Crystal  Space group  System  Functional  Calculated minimum direct band gap [eV]  measured
double perovskite Ba2YBiO6  Fm-3m  -  HSE06@PBE  3.978  -
SrSnBr4  P4/nmm  -  r2SCAN+D3(BJ)  3.180  -
Ga3Al3PAs5  P3m1  -  HSE06@PBE  1.310  -
Mg2CdZnSe4  Pm  -2% [100] uniaxial strain  r2SCAN+D3(BJ)  2.292  -
NaBiS2  I41/amd  (001) biaxial strain, ε_∥ = +3%, ε_⊥ = 0  PBEsol  0.979  NaBiS2 (alloy, Fm-3m): band gap 1.4 eV (nanostructure, optical absorption)
ScInSi2O7  C2  -  mBJ  5.792  -
SiO2  C2/c  -0.8% isotropic strain within the (010) plane  HSE06  7.391  unstrained SiO2 (P42/mnm): optical gap 8.75 eV (single crystal, 290 K, optical absorption threshold)
HfSiO4  P-6m2  +2% isotropic strain within the (10-10) plane  r²SCAN  5.209  -
Rb2PdCl4  P4/mmm  -  PBE0  3.915  -
SiGe3  P-4m2  +1.2% biaxial strain in the (001) plane  LDA  0.544  -
paraelectric LiNbO3  -  (0001) biaxial strain, ε_∥ = +1%, ε_⊥ = 0  HSE06@PBE  4.484  unstrained LiNbO3 (R3c): smallest direct gap 4.12 eV (optical absorption)
Bi4O3S3  P2/m  -  HSE06  1.215  -
Sr2HfSnO6  P4/mmm  -  optB88-vdW  2.474  -
ordered In0.5Ga0.5Se  -  sheet  r²SCAN  2.013  -
InTe  -  sheet, in the InSe lattice  PBE+D4  1.779  -
cubic SrTiO3  -  -  HSEsol  3.576  smallest direct gap 3.75 eV (cubic perovskite)